Simulation summary

Crystal  Symmetry  Case  Theory  Remark  Result  experiment
PbThMo10Re2Se4S12  P-1  -  HSE  -  calculated bandgap energy 1.43 eV  -
YGeAsO6  P-31c  (10-13) surface  r²SCAN  -  surface energy 1.34 J/m2  -
hexagonal AgAu3Si4P4  P63mc  -  r²SCAN  -  modulus of rigidity (G) 40 GPa; modulus of elasticity 103 GPa  -
cubic lead magnesium tungstate  Pa-3  -  r²SCAN with the gap of HSE06, with independent particles  -  imaginary part of the film's refractive index at 193 nm 1.60; film refractive index at 193 nm 2.26  -
rhombohedral La8Mg2P3S6  R-3m  -  r²SCAN+rVV10  -  cell volume per atom 24.7 Å^3/atom  -
cubic Laves phase CaAl2  -  -  r²SCAN  -  intrinsic resistivity at 300 K 10.1 uOhm cm  -
rock-salt lutetium nitride  -  temperature: 300  HSE  -  lattice contribution to the thermal conductivity at 300 K, maximum over all directions (Boltzmann transport, HSE06) 30.40 W/(m K); mean phonon thermal conductivity κph at 300 K for isotopically pure material (Boltzmann transport, HSE06) 30.42 W/(m K); fractional four-phonon scattering rate Γ4/Γ_tot of heat-carrying phonons at 300 K from the HSE06 Boltzmann transport equation (BTE) 12.6 %; phonon mean free path at which the normalized cumulative κL reaches 0.5 (BTE with HSE06, T = 300 K) 44.3 nm; BTE-calculated a-axis lattice thermal conductivity κL at T = 300 K at the HSE06 level 30.40 W/(m K); lattice thermal conductivity κb at 300 K from HSE06 BTE calculations 30.40 W/(m K)  -
orthorhombic HoTaF8  Cccm  -  r²SCAN  4f levels left out  calculated bandgap energy 5.40 eV  -
rhombohedral TlBaTiNbO6  R3m  -  HSE  -  calculated smallest direct gap 2.44 eV; calculated band gap including spin-orbit coupling 2.25 eV  -
orthorhombic HfTa7SbTeO25  Amm2  -  a calculation of effective masses (r²SCAN on HSE06's structure, without spin-orbit coupling)  -  energy separation to the next conduction band at the CBM 2.08 eV; minimum energy spacing between the highest and second-highest valence bands near the band edge 0.11 eV; lowest hole effective mass in any crystal direction 0.85 m_e; depth of the highest opposite-spin valence state below the valence band maximum 0.00 eV; separation ΔE between the top valence band and the next lower band at the hole band edge 0.17 eV  -
HfZrS6  Pm  -  r²SCAN+rVV10  -  E_form -1.42 eV atom⁻¹  -
Ni2Zn2Ga  P-3m1  -  r²SCAN  -  E_form -0.23 eV atom⁻¹  -
tetragonal HgZnO2 (110)  I-4m2  -  r²SCAN+rVV10  -  surface energy 0.49 J/m2  -
cubic magnesium antimonide  P213  -  r²SCAN+rVV10  -  bulk modulus B0 43 GPa  Mg3Sb2 (trigonal CaAl2Si2-type, P-3m1): bulk modulus = 38 GPa (300 K, equation of state fit to powder XRD)
rhombohedral Li2Ta2TeO9  R3c  -  HSE  -  calculated bandgap energy 4.73 eV  -
BC  Fm-3m  (100) surface  r²SCAN  perhaps lowered by a distortion  surface energy 0.80 J/m2  -
Ba4InO  Cmcm  -  r²SCAN, with independent particles  -  imaginary part of the film's refractive index at 193 nm 0.90; film refractive index at 193 nm 0.82  -
hexagonal Co4Ni3Cu  P-6m2  -  r²SCAN  -  density 9.18 g/cc; energy above the convex hull of competing phases 74 meV/atom; crystal binding energy relative to isolated atoms 4.54 eV atom⁻¹; density of states at the Fermi energy 0.80 per eV per atom  -
CuZnVO4  R3  -  r²SCAN+U  -  modulus of elasticity 55 GPa  -
Ag3TaS4  Pmn21  -  r²SCAN+rVV10  with a line 86% as strong at 387 cm⁻¹  phonon frequency with the largest IR intensity 401 cm-1  -
monoclinic LiPdF5  C2/c  -  r²SCAN  -  total magnetic moment per atom 0.00 μB per atom  -
orthorhombic NaTiOF3  Cmc21  -  r²SCANh  -  high-frequency relative permittivity 2.74; minimum optical phonon frequency at q = 0 39 cm-1; highest zone-centre vibrational frequency including the LO shift 1033 cm-1  -
hexagonal ZnMoN2 (10-12)  P63mc  -  r²SCAN+rVV10  -  surface energy 2.52 J/m2  -
orthorhombic Y5Ge13  Cmme  -  r²SCAN  -  cell volume per atom 20.9 Å^3/atom  -
monoclinic Sr2LaNb4SbO8  P21/m  -  r²SCAN  -  cell volume per atom 15.6 Å^3/atom  -
Y2Cu2Ge3  Cmcm  -  r²SCAN  -  bulk modulus B0 102 GPa  -
monoclinic PbBiMnO4  P21  -  r²SCAN+U  -  cell volume per atom 16.1 Å^3/atom  -
Zr2RhIr3Zn2  Pn-3m  -  r²SCAN, with independent particles  -  imaginary part of the film's refractive index at 365 nm 2.41; film refractive index at 365 nm 3.49  -
trigonal Sc2SCl2  P-3m1  -  r²SCAN+rVV10  -  density 3.11 g/cc; energy above the convex hull of competing phases -19 meV/atom; crystal binding energy relative to isolated atoms 5.11 eV atom⁻¹; density of states at the Fermi energy 0.41 per eV per atom  -
orthorhombic yttrium zirconate  Ama2  -  r²SCAN, of the electrons alone, at long wavelengths  -  double refraction 0.053; refraction index 2.090  -
hexagonal SrAg4Au  P-6m2  -  GGA-PBEsol  -  modulus of rigidity (G) 31 GPa; modulus of elasticity 83 GPa  -
tetragonal Ca2PtH2  I4/mmm  -  HSE  -  total magnetic moment per atom 0.00 μB per atom  -